At the PBE level, WVSe2Te2 (space group P-6m2) (on the lattice of WMoSe2Te2) shows a theoretical band gap E_g of 0.00 eV. At the PBEsol level, wurtzite GaN (space group P6_3mc, No. 186) (-1.5% biaxial strain in the (0001) plane) shows a low-frequency dielectric constant of 10.1. Measurements on unstrained GaN (wurtzite, P63mc) find a static permittivity of 9. According to PET-OMAD-S (machine-learned potential), InGaAlAs3 (space group P3m1) has a formation energy of -0.29 eV atom⁻¹. At the PBE level, a 2D sheet of ordered HfSnTe0.5S1.5Se2 (-1% biaxial strain in its plane) shows a theoretical band gap E_g of 0.00 eV. At the LAK level, Mg2Cd2SeTe3 (space group Cm) shows a theoretical minimum vertical band gap of 1.952 eV. At the LDA level, Cu5 Pt1 (space group R-3m, No. 166) shows an electronic density of states near the Fermi level (within about 0.2 eV) of 0.439 states/eV per atom. According to SevenNet-l3i5 (machine-learned potential), M'-YTaO4 (at 7.5 GPa) has a cell volume per atom of 12.0 Å3/atom. As measured, YTaO4 (P2/c) at ambient pressure has a volume of 12.21 Å³/atom (diffraction). At the PBEsol level, Ga1 Li3 Pb1 Te4 (space group P-43m, No. 215) shows a calculated density of 4.893 g cm⁻³, a mean nearest-neighbour distance of 2.762 Å, an a-axis length of 6.497 Å and a mean Pb-site bond distance (CN = 10) of 3.137 Å. At the PBEsol level, C1 Ge1 Sn1 (space group Imm2, No. 44) shows a cell volume per atom of 17.2 Å3/atom. According to WC, Mg1 O3 Si1 (space group R3c, No. 161) (-1.2% biaxial strain in the (0001) plane) has a directional harmonic mean hole mass ⟨1/m_h*⟩⁻¹ of 1.706 mₑ. According to HSE06, O7 Sc1 Si2 Y1 (space group C2, No. 5) (+1% biaxial strain in the (001) plane) has a theoretical minimum vertical band gap of 6.571 eV. At the PBE+D3(BJ) level, AlB2N2P (space group Cm) shows a G_Hill of 50.21 GPa, a Young's modulus (Voigt–Reuss–Hill average) of 124.7 GPa, a Poisson's ratio (Voigt–Reuss–Hill average) of 0.242, a polycrystalline longitudinal elastic wave velocity v_l of 7.895 km/s and a polycrystalline shear wave velocity of 4.605 km/s. At the HSE06@PBE level, Al2 In1 N3 (space group P6_3mc, No. 186) (+2.25% shear strain between [1-100] and [0001]) shows a theoretical minimum vertical band gap of 2.436 eV. According to PW91, a 2D sheet of I3 Sb1 has a conduction band minimum below the vacuum level of 3.88 eV. According to PBE, ordered Sn0.2Si0.8C (space group P3m1, No. 156) (at 1.5 GPa) has a ΔV/V_0 of -0.784 %. According to PBEsol, Ga4Al2Sb2PN3 (space group Pm) (+2.4% uniaxial strain along [001], other dimensions held) has an electronic density of states near the Fermi level (within about 0.4 eV) of 0.225 states/eV per atom and a uniaxial normal stress (compression negative) of 3.410 GPa. At the PBEsol level, Ge2 In1 Sb1 Te5 (space group Cm, No. 8) shows a calculated density of 6.430 g cm⁻³, a mean nearest-neighbour distance of 2.845 Å, an a-axis length of 13.24 Å, a length of lattice vector b of 5.986 Å, a c-axis lattice parameter of 9.351 Å and a β (conventional cell) of 134.7 degrees. When Ge2 In1 Sb1 Te5 (trigonal, P-3m1) is measured, the density is 6.4356 g/cm³ (X-ray density from lattice parameters). According to PBE+SOC, B1-MoN (remark: doubtful: it includes the strain energy of another functional's geometry) has a formation energy of -0.02 eV atom⁻¹. Experiment gives MoN (phase not stated) a formation enthalpy of -17 kcal/mol, or -0.369 eV/atom. At the PBE+U level, F2 O9 Pd2 V4 (space group C2/m, No. 12) shows an a-axis length of 14.72 Å, a length of lattice vector b of 3.536 Å, a c-axis lattice parameter of 10.18 Å and a β (conventional cell) of 129.3 degrees. At the GLLB-SC level, WMoSe4 (space group P-6m2) (+2% biaxial strain in the (0001) plane) shows an electron effective mass of 0.68 mₑ. At the PBEsol level, Al1 O6 Sc1 Y2 (space group P-6m2, No. 187) (remark: without LO-TO splitting) shows a highest optical phonon frequency at Γ of 825 1/cm. According to r2SCAN, LaYSc2O6 (space group R32) has a theoretical minimum vertical band gap of 4.547 eV. According to SCAN, ordered Mg0.5Zn0.5Al2S4 (space group F-43m, No. 216) has a theoretical band gap E_g of 2.95 eV. At the PBE level, PbSi2 (space group I-4m2) (on the lattice of SnSi2) (remark: doubtful) shows an electronic density of states near the Fermi level (within about 0.2 eV) of 0.059 states/eV per atom.